First-principles data

- Ba7CaNb4V4O24 (Cm), element: Ca: harmonic phonons (r2SCAN+U, with PBEsol+U's Born charges) minimum Γ-point optical phonon frequency using r2SCAN with a Hubbard U correction (imaginary modes negative) 30 1/cm, highest Γ-point phonon frequency without LO-TO splitting (r2SCAN+U) 766 1/cm, lowest phonon frequency at cell-doubling wave vectors (r2SCAN+U, negative if imaginary) 32 1/cm, frequency of the most unstable phonon mode from r²SCAN+U (negative, or 0 if all modes are stable) 0 1/cm, maximum phonon frequency (r2SCAN+U) 766 1/cm, ⟨ω_ph⟩ (r2SCAN+U) 315 1/cm
- zircon-type gadolinium vanadate: harmonic phonons (r2SCAN+U, with PBEsol+U's Born charges) minimum Γ-point optical phonon frequency using r2SCAN with a Hubbard U correction (imaginary modes negative) 88 1/cm, highest Γ-point phonon frequency without LO-TO splitting (r2SCAN+U) 904 1/cm, lowest phonon frequency at cell-doubling wave vectors (r2SCAN+U, negative if imaginary) 47 1/cm, frequency of the most unstable phonon mode from r²SCAN+U (negative, or 0 if all modes are stable) 0 1/cm, maximum phonon frequency (r2SCAN+U) 957 1/cm, ⟨ω_ph⟩ (r2SCAN+U) 378 1/cm; vs measured: highest zone-centre phonon = 884 cm⁻¹ (Raman)
- Ca2WO5 (P21/c): r2SCAN+U, harmonic minimum Γ-point optical phonon frequency using r2SCAN with a Hubbard U correction (imaginary modes negative) -88 1/cm, highest Γ-point phonon frequency without LO-TO splitting (r2SCAN+U) 877 1/cm, lowest phonon frequency at cell-doubling wave vectors (r2SCAN+U, negative if imaginary) -74 1/cm, frequency of the most unstable phonon mode from r²SCAN+U (negative, or 0 if all modes are stable) -88 1/cm, maximum phonon frequency (r2SCAN+U) 878 1/cm
- CrZr2O6 (P-1): r2SCAN+U, harmonic minimum Γ-point optical phonon frequency using r2SCAN with a Hubbard U correction (imaginary modes negative) 74 1/cm, highest Γ-point phonon frequency without LO-TO splitting (r2SCAN+U) 776 1/cm, lowest phonon frequency at cell-doubling wave vectors (r2SCAN+U, negative if imaginary) -35 1/cm, frequency of the most unstable phonon mode from r²SCAN+U (negative, or 0 if all modes are stable) -35 1/cm, maximum phonon frequency (r2SCAN+U) 797 1/cm
- PbTi2O5 (Pmmn): r2SCAN+U, harmonic minimum Γ-point optical phonon frequency using r2SCAN with a Hubbard U correction (imaginary modes negative) 32 1/cm, highest Γ-point phonon frequency without LO-TO splitting (r2SCAN+U) 866 1/cm, lowest phonon frequency at cell-doubling wave vectors (r2SCAN+U, negative if imaginary) 8 1/cm, frequency of the most unstable phonon mode from r²SCAN+U (negative, or 0 if all modes are stable) 0 1/cm, maximum phonon frequency (r2SCAN+U) 948 1/cm, ⟨ω_ph⟩ (r2SCAN+U) 351 1/cm
- Ba3Fe2O6 (R-3): harmonic phonons (r2SCAN+U, with PBEsol+U's Born charges) minimum Γ-point optical phonon frequency using r2SCAN with a Hubbard U correction (imaginary modes negative) -83 1/cm, highest Γ-point phonon frequency without LO-TO splitting (r2SCAN+U) 765 1/cm, lowest phonon frequency at cell-doubling wave vectors (r2SCAN+U, negative if imaginary) -106 1/cm, frequency of the most unstable phonon mode from r²SCAN+U (negative, or 0 if all modes are stable) -106 1/cm, maximum phonon frequency (r2SCAN+U) 770 1/cm